Simulation summary

Crystal & Symmetry & System & Functional & Mean atomic volume [Å³ per atom] & observed \\
\hline
beta-Sn & I41/amd & -1% biaxial strain in the (001) plane & GFN1-xTB (tight binding) & 21.8 & unstrained Sn (I41/amd): volume 27.05 Å³/atom (diffraction) \\
monoclinic barium antimonide BaSb$_{2}$ & P2$_{1}$/m & (001) plane strained biaxially by -1.5% & r2SCAN & 35.8 & - \\
TaGe2Sb & R3m & +1% biaxial strain in the (0001) plane & r²SCAN+rVV10 & 20.9 & - \\
monoclinic strontium zirconium nickel phosphide SrZrNi$_{4}$P$_{4}$ & C2/m & P = 6 GPa & PBEsol & 13.2 & - \\